Calculated properties

[Tersoff (force field)] trigonal GeSi₅ [P3m1, trigonal], +2.25% (0001) biaxial strain, out-of-plane dimension fixed: energy relative to the unstrained cell = 14.39 meV/atom, mean in-plane stress, positive in tension = 4.783 GPa
[r²SCAN] tetragonal perovskite BaTiO₃, +2% axial strain along [100] at fixed cross-section: energy relative to the unstrained cell = 4.487 meV/atom, uniaxial stress, positive in tension = 5.360 GPa
[DFT-LDA] GeSnAs2 [R3m]: volume = 28.0 Å³ per atom
[GGA-PBEsol] trigonal ordered W₀.₅Mo₀.₅SSe [P3m1, trigonal] (remark: doubtful: it includes the strain energy of another functional's geometry): formation energy = -0.86 eV per atom
[HSE06@PBE] cubic AgI [Fm3̄m, cubic]: theoretical band gap = 1.76 eV [experiment: AgI (wurtzite, P63mc): band gap 2.8 eV (300 K)]
[GGA-PBE] cubic Pd₃Li [Pm3̄m, cubic], using the Pd₃Sn cell parameters: density of states within about 0.2 eV of the Fermi level = 1.165 states/eV per atom, mean Fermi velocity = 2.748 10⁵ m/s, shear modulus (Hill average) = 24.20 GPa, Young's modulus (Hill average) = 63.98 GPa, elastic constant C11 = 77.77 GPa, elastic constant C12 = 50.95 GPa
[GGA-PBE] monoclinic CsCuH₄SO₅ [Cm, monoclinic]: mean electron effective mass = 1.06 electron masses
[SevenNet-0 (machine-learned potential)] ScInN2 [P4/mmm]: volume = 12.3 Å³ per atom
[r²SCAN+rVV10] monoclinic ordered W₀.₇₅Mo₀.₂₅Ge₀.₂₅Si₁.₇₅ [Cm, monoclinic], +2.4% (001) biaxial strain, out-of-plane dimension fixed: density of states within about 0.4 eV of the Fermi level = 0.128 states/eV per atom
[GGA-PBE] tetragonal CsHgBr₃ [I4/mcm, tetragonal], at a pressure of 0.5 GPa: volume = 35.8 Å³ per atom [experiment: CsHgBr3 (P32) at ambient pressure: volume 37.04 Å³/atom (296 K, diffraction)]
[GGA-PBEsol] cubic ReCoCuPb [F4̄3m, cubic]: density of states within about 0.2 eV of the Fermi level = 0.870 states/eV per atom, mean Fermi velocity = 2.470 10⁵ m/s, spin polarisation near the Fermi level = -15.07 %, largest spin moment on one atom = 1.203 μB
[PET-OMat-S+D3(BJ) (machine-learned potential)] trigonal Lu₂S₂Se [P3̄m1, trigonal] (remark: without LO-TO splitting): highest zone-center phonon frequency = 296 cm⁻¹
[r²SCAN] orthorhombic TiSi₂O₆ [C222, orthorhombic]: formation energy = -3.06 eV per atom
[PBE0@PBE] SnGeO4 [Pnc2], -3% biaxial strain in the (001) plane: theoretical band gap = 4.29 eV
[PET-OMat-S (machine-learned potential)] trigonal ordered Hg₀.₅Cd₀.₅S₀.₇₅Se₀.₂₅ [P3m1, trigonal]: shear modulus (Hill average) = 16.13 GPa, Young's modulus (Hill average) = 43.59 GPa, elastic constant C11 = 71.56 GPa, elastic constant C12 = 40.82 GPa, elastic constant C13 = 33.36 GPa, elastic constant C33 = 80.18 GPa
[DFT-LDA] hexagonal Lu₂GaScSe₆ [P6̄m2, hexagonal]: volume = 25.1 Å³ per atom
[GGA-PBE] C5Ge3Si2 [Cm]: mean distance from the C site to its 4 nearest neighbours = 1.900 Å
[SevenNet-0 (machine-learned potential)] Cu2TaNbO6 [R32]: volume = 11.4 Å³ per atom
[PBE+D3(BJ)] Ga3TeSe2 [Cm]: shortest distance from Ga to its first shell of neighbours = 2.438 Å, longest distance from Ga to its first shell of neighbours = 2.672 Å
[MACE-MPA-0 (machine-learned potential)] orthorhombic Ru₃IrO₈ [Cmmm, orthorhombic]: formation energy = -1.12 eV per atom
[GGA-PBE] monoclinic TaNb₂VC₂ [Cm, monoclinic], +1.2% [100] uniaxial strain: density of states within about 0.2 eV of the Fermi level = 0.391 states/eV per atom, energy relative to the unstrained cell = 0.821 meV/atom, uniaxial stress, positive in tension = 1.628 GPa
[MACE-MPA-0 (machine-learned potential)] trigonal Fe₂CoNi [P3m1, trigonal]: lowest optical phonon at the zone centre (negative if imaginary) = 67.78 cm⁻¹
[GGA-PBEsol] wurtzite GaN: lowest optical phonon at the zone centre (negative if imaginary) = 136.4 cm⁻¹, mean electronic relative permittivity = 5.902 [experiment: electronic permittivity 5.35 (wurtzite, high-frequency)]
[GGA-PBEsol] trigonal TiO₂ [P3₁21, trigonal], -0.8% [11̄00] uniaxial strain: volume = 19.7 Å³ per atom [experiment: unstrained TiO2 (P42/mnm): volume 10.40 Å³/atom (diffraction)]
[EAM (force field)] cubic Mg₄Ag₃Au [Im3̄m, cubic], (001)-plane biaxial strain: -1.5%: energy relative to the unstrained cell = -0.646 meV/atom, mean in-plane stress, positive in tension = 0.381 GPa
[GGA-PBEsol] rhombohedral Al₂PBi [R3m, rhombohedral]: formation energy = -0.11 eV per atom
[GGA-PBEsol] Co3Al5 [Pm], -1% biaxial strain in the (001) plane: volume = 12.4 Å³ per atom
[r²SCAN] FeAsS [P21/c], -2.25% biaxial strain in the (001) plane: theoretical smallest direct gap = 0.977 eV [experiment: unstrained FeAsS (P21/c): band gap 0.78 eV]
[GW (G0W0 from PBE)] InGaAlN3 [P3m1]: theoretical band gap = 1.72 eV
[r²SCAN] tetragonal Sr₃HfTiO₇ [I4mm, tetragonal], (110)-plane biaxial strain: -1%: hole mass (harmonic mean over directions) = 1.437 m_e, energy relative to the unstrained cell = 2.807 meV/atom, mean in-plane stress, positive in tension = -3.075 GPa
[HSE06@PBE] monoclinic ordered W₀.₅Mo₀.₅S₀.₅Se₁.₅ [Cm, monoclinic], +5.4% shear deformation between [010] and [100] (remark: doubtful: the k-points may have missed a band edge, or a crossing of bands): theoretical band gap = 1.20 eV
[DFT-LDA] In2GaAs3 [I-4m2], on the lattice of In2GaSb3 (remark: without LO-TO splitting): highest zone-center phonon frequency = 193 cm⁻¹